Computed values

Calculations on the (001) surface of MnP-type rhodium germanide (d_slab = 6.5 Å) with rev-vdW-DF2 (remark: doubtful: it includes the strain energy of another functional's geometry) yield a γ_surf of 1.74 J/m².
With PBEsol, we obtain for 2H-SiC [P63mc] a volume of 10.4 Å³ per atom. Experimentally, SiC (P63mc) has a volume of 10.34 Å³/atom (diffraction).